Calculated properties

- AgCd₂GaS₄ (P2, No. 3): r²SCAN volume per atom 23.4 A^3/atom [lab value: AgCd2GaS4 (Pmn21): volume 23.30 Å³/atom (293 K, diffraction)]
- V6MnGa (Pm-3): r²SCAN bulk modulus B 167 GPa